According to MS2, MnP-type nickel monosilicide (uniaxial [010] strain of +2.25%) has a V/N of 11.8 Å³ per atom. In experiments on unstrained NiSi (Pnma), the volume is 12.15 Å³/atom (diffraction).

According to LAK, Nb5C2N3 (P-6m2, hexagonal) has a V/N of 11.4 Å³ per atom.

At the vdW-DF-cx level, Al3Ge (Fm-3m, cubic) shows a V/N of 17.8 Å³ per atom.

According to DFT-r2SCAN, MgCdZn2S4 (I-42m) (+1.5% uniaxial strain along [110]) has a V/N of 21.8 Å³ per atom.

According to SevenNet-l3i5 (machine-learned potential), Cs2AuI (P4/mmm, tetragonal) has a V/N of 46.3 Å³ per atom.

At the PET-OMat-S+D3(BJ) (machine-learned potential) level, ordered Cs1.5K0.5AuP (Pm, monoclinic) shows a V/N of 32.6 Å³ per atom.

According to TM, Hf3AgCu2 (P4/mmm) has a V/N of 17.2 Å³ per atom.

At the SevenNet-0 (machine-learned potential) level, ordered CdCuSi0.5Ge0.5 (P-6m2, hexagonal) (remark: doubtful: it relaxed to a cell whose proportions differ from the given one's by over 8%) shows a V/N of 17.8 Å³ per atom.

According to DFT-r2SCAN, Sc2ZrCu3 (P4/mmm) has a V/N of 17.1 Å³ per atom.

According to AM05, MgCuSi (P4/nmm) has a V/N of 15.7 Å³ per atom.

According to DFT-r2SCAN, chalcopyrite cadmium tin diarsenide (I-42d, tetragonal) (uniaxial [110] strain of +1%) has a V/N of 28.5 Å³ per atom.

At the rVV10 level, NiPTe (P3m1, trigonal) shows a V/N of 19.4 Å³ per atom.

According to DFT-PBEsol, Fr2MoAgCl6 (Fm-3m, cubic) has a V/N of 27.1 Å³ per atom.

At the PET-OMat-S (machine-learned potential) level, Gd2MnFe2 (Immm) (at 7.5 GPa) shows a V/N of 16.9 Å³ per atom.

At the DFT-PBEsol level, ordered Cd2PbSe1.5S0.5Te (C2, monoclinic) shows a V/N of 32.7 Å³ per atom.

According to r²SCAN+D3(BJ), Nb3SeS8 (C2/m) has a V/N of 19.9 Å³ per atom.

At the DFT-PBEsol level, NaBiTe2 (R-3m, rhombohedral) shows a V/N of 32.1 Å³ per atom.

At the DFT (LDA) level, CrB-type NbB (Cmcm) shows a V/N of 11.1 Å³ per atom. As measured, it has a volume of 11.39 Å³/atom (diffraction).

At the DFT-r2SCAN level, SrBr3 (P-1) shows a V/N of 36.0 Å³ per atom.

At the DFT-r2SCAN level, Cs2OsO2Cl4 (C2/m) shows a V/N of 27.3 Å³ per atom.

According to rVV10, Nb3WS8 (C2/m, monoclinic) has a V/N of 19.4 Å³ per atom.

At the rev-vdW-DF2 level, Li4AgNI2 (Immm) shows a V/N of 21.5 Å³ per atom.

At the DFT-r2SCAN level, ordered Ba0.25Sr0.5Ca0.25Se (Cmmm, orthorhombic) (-0.75% isotropic strain within the (010) plane) shows a V/N of 30.6 Å³ per atom.

At the PET-MAD-S 1.6 (machine-learned potential) level, MgZn2S2Te (Imm2, orthorhombic) shows a V/N of 23.5 Å³ per atom.